Computed values

In4Ga2P5As (space group Pm) / SCAN / theoretical band gap: 0.62 eV
IrMoS4, two-dimensional crystal / PBE / theoretical band gap: 0.00 eV
Al3As2Sb (space group P3m1), on the lattice of Ga3As2Sb / PBE0 / theoretical band gap: 2.05 eV
bismuth oxyselenide (space group I4/mmm) / GW (G₀W₀@PBE) / theoretical band gap: 1.11 eV
monoclinic germanium monophosphide (space group C2/m) / LAK / theoretical band gap: 0.90 eV [experiment: band gap = 0.9 eV]
In2AlN3 (space group P-3m1), under 8 GPa pressure / WC / theoretical band gap: 1.40 eV
ordered Mg0.5Zn0.5O (space group P3m1), (0001) plane strained biaxially by +2% / GW (G₀W₀@PBE) / theoretical band gap: 3.34 eV [experiment: Mg0.5Zn0.5O (alloy, P63mc): band gap = 4.5 eV (film)]
InBN2 (space group R3m) / GW (G₀W₀@PBE) / theoretical band gap: 1.52 eV